Compound & Space group & Case & Theory & Remark & Theoretical minimum direct band gap [eV] & measured \\
\hline
Mg$_5$Zn$_2$Se$_7$ & Immm, #71 & - & DFT (PBEsol) & - & 0.617 & - \\
TaNb2AsO10 & Pm & -1% uniaxial strain along [010] & DFT-LDA & doubtful: the gap is so narrow that the bands may be crossed or inverted & 0.587 & - \\
VSe$_4$ & C2/c, #15 & - & r²SCAN+D3(BJ) & doubtful: the gap is so narrow that the bands may be crossed or inverted & 0.194 & - \\
ordered Cd$_{0.5}$Zn$_{0.5}$Se & R3m, #160 & - & DFT (r2SCAN) & - & 1.195 & Cd0.5Zn0.5Se (alloy, F-43m): band gap = 2.1 eV (experimental value quoted from Adachi's 2009 compilation) \\
wurtzite GaN & P63mc & -2% biaxial strain in the (0001) plane & DFT (PBEsol) & - & 1.962 & unstrained GaN (P63mc): band gap = 3.39 eV (300 K) \\
ordered W$_{0.75}$Mo$_{0.25}$O$_3$ & Pmm2, #25 & uniaxially strained by +1.2% along [010] & DFT (PBE) & - & 0.359 & - \\
PbSnO$_3$ & C2/m, #12 & - & DFT (PBE) & - & 1.597 & PbSnO3 (Fd-3m): band gap = 2.8 eV (powder, UV-vis diffuse reflectance) \\
B-Ta$_2$O$_5$ & C2/c, #15 & - & HSE06@PBE & - & 5.239 & Ta2O5 (Amm2): band gap = 4.0 eV (powder, diffuse reflectance) \\